{"formula": "MnFe5Co6", "sg": "Cmmm", "xc": "DFT-PBEsol", "remark": "doubtful", "lattice constant a [Å]": 3.486, "lattice constant b [Å]": 10.53, "lattice constant c [Å]": 6.887, "density [g/cm³]": 9.037, "mean distance to the nearest neighbour [Å]": 2.435}
{"formula": "brannerite-type ZnV2O6", "sg": "C2/m", "xc": "DFT-r2SCAN", "lattice constant a [Å]": 9.260, "lattice constant b [Å]": 3.495, "lattice constant c [Å]": 6.574, "density [g/cm³]": 4.431, "mean distance to the nearest neighbour [Å]": 1.746, "β of the conventional cell [°]": 112.0, "expt.": "a = 9.265, b = 3.524, c = 6.589 Å (monoclinic ambient phase, 300 K, powder XRD, on the paper's own axes); ZnV2O6 (C2): density = 4350 kg/m³, or 4.35 g/cm³"}
{"formula": "C4H12I4N2", "sg": "P-1", "case": "3 GPa", "xc": "HSE06+D3", "lattice constant a [Å]": 6.295, "lattice constant b [Å]": 7.112, "lattice constant c [Å]": 7.788, "density [g/cm³]": 3.603, "mean distance to the nearest neighbour [Å]": 1.356, "shortest distance from C to its first shell of neighbours [Å]": 1.084, "expt.": "C4H12I4N2 (P-1): a = 6.515, b = 7.495, c = 8.13 Å (single crystal, 295 K, single-crystal X-ray diffraction, on the paper's own axes)"}
{"formula": "CdBi2S4", "sg": "R-3m", "case": "+0.75% uniaxial strain along [1-100]", "xc": "HSE06+D3", "lattice constant a [Å]": 3.996, "lattice constant c [Å]": 37.46, "density [g/cm³]": 6.363, "mean distance to the nearest neighbour [Å]": 2.709, "shortest distance from S to its first shell of neighbours [Å]": 2.695, "longest distance from S to its first shell of neighbours [Å]": 2.973}
{"formula": "C6H8Al2O4", "sg": "P-1", "xc": "rVV10", "lattice constant a [Å]": 4.991, "lattice constant b [Å]": 5.058, "lattice constant c [Å]": 8.244, "density [g/cm³]": 1.675, "mean distance to the nearest neighbour [Å]": 1.156, "shortest distance from H to its first shell of neighbours [Å]": 0.980}
{"formula": "Au5Cr", "sg": "C2/m", "xc": "DFT-PBEsol", "lattice constant a [Å]": 4.984, "lattice constant b [Å]": 8.535, "lattice constant c [Å]": 4.962, "density [g/cm³]": 17.30, "mean distance to the nearest neighbour [Å]": 2.821, "β of the conventional cell [°]": 109.4}
{"formula": "InAgSiSe4", "sg": "I-4", "xc": "DFT-r2SCAN", "lattice constant a [Å]": 5.807, "lattice constant c [Å]": 10.81, "density [g/cm³]": 5.163, "mean distance to the nearest neighbour [Å]": 2.392}
{"formula": "CuSiS2Se", "sg": "C2/m", "case": "(001) biaxial strain, ε = +1.2%", "xc": "r2SCAN+rVV10", "lattice constant a [Å]": 12.88, "lattice constant b [Å]": 3.428, "lattice constant c [Å]": 9.501, "density [g/cm³]": 3.731, "mean distance to the nearest neighbour [Å]": 2.199, "shortest distance from Se to its first shell of neighbours [Å]": 2.279}